Simulation summary

## rock-salt HfN in Fm-3m, (111) in-plane biaxial strain of +1.2%
PET-OMat-S (machine-learned potential) results
energy relative to the unstrained cell: 4.113 meV/atom
mean in-plane stress, positive in tension: 4.717 GPa

## Cr1 N3 Ti1 Zr1 in P3m1
MACE-MPA-0 (machine-learned potential) results
elastic constant C44: 130.2 GPa
Poisson's ratio (Hill average): 0.294
longitudinal speed of sound in a polycrystal: 7.819 km/s
transverse speed of sound in a polycrystal: 4.226 km/s
elastic Debye temperature: 652.8 K

## Cl1 Mg2 P1 in R3m
MACE-MPA-0 (machine-learned potential) results
shear modulus (Hill average): 8.59 GPa
Young's modulus (Hill average): 23.57 GPa
elastic constant C11: 63.17 GPa
elastic constant C12: 40.54 GPa
elastic constant C13: 13.59 GPa
elastic constant C33: 37.41 GPa

## Ge4Si in I-4m2
GFN1-xTB (tight binding) results
volume: 23.9 Å³ per atom

## In1 N4 Sc1 Y2 in I-4m2
GGA-PBE results
mean electron mass: 0.31 electron masses

## Ge2 Sb1 V1 in P3m1
rev-vdW-DF2 results
volume: 22.9 Å³ per atom

## antifluorite Rb2S in Fm-3m
RPBE results
calculated smallest direct gap: 2.308 eV

## Cl4 K2 Pt1 in P4/mmm
r²SCAN results
volume: 29.0 Å³ per atom
experimental value: volume = 29.23 Å³/atom (diffraction)

## Cr1 Mo2 N6 W3 in C2/m
r2SCAN+rVV10 results
density of states within about 0.4 eV of the Fermi level: 0.369 states/eV per atom
spin polarisation near the Fermi level: 7.96 %
largest spin moment on one atom: 2.508 μB

## Hf1 O6 Sn1 Sr2 in P4/mmm, P = 4 GPa
HSE06@PBE results
calculated band gap: 4.41 eV

## Hf1 O4 Zr1 in P-4m2, under uniaxial strain of +3% in the [110] direction, other dimensions fixed
GGA-PBE results
mean distance to the nearest neighbour: 2.084 Å
shortest distance from Zr to its first shell of neighbours: 2.089 Å
longest distance from Zr to its first shell of neighbours: 2.089 Å

## Mg1 O2 Zn1 in P3m1, (0001) in-plane biaxial strain of +3%
GGA-PBE results
lattice constant a: 3.399 Å
lattice constant c: 5.018 Å
density: 4.024 g/cm³
mean distance to the nearest neighbour: 2.018 Å
shortest distance from O to its first shell of neighbours: 2.015 Å
longest distance from O to its first shell of neighbours: 2.030 Å

## Al1 In1 Sb2 in P3m1, (0001) in-plane biaxial strain of +1.2%
HSE06 results
calculated band gap: 0.68 eV

## S2 Ti1 in P63/mmc, under uniaxial strain of -1.5% in the [0001] direction, other dimensions fixed
rVV10 results
energy relative to the unstrained cell: 0.789 meV/atom
uniaxial stress, positive in tension: -0.778 GPa

## Al1 C2 Cr4 Sn1 in P-6m2, (0001) in-plane biaxial strain of -2.4%
GGA-PBEsol results
density of states within about 0.2 eV of the Fermi level: 0.900 states/eV per atom
spin polarisation near the Fermi level: -4.72 %
largest spin moment on one atom: 0.385 μB
energy relative to the unstrained cell: 16.39 meV/atom
mean in-plane stress, positive in tension: -9.803 GPa

## La5 O9 Y1 in R3
HSE06 results
calculated smallest direct gap: 5.510 eV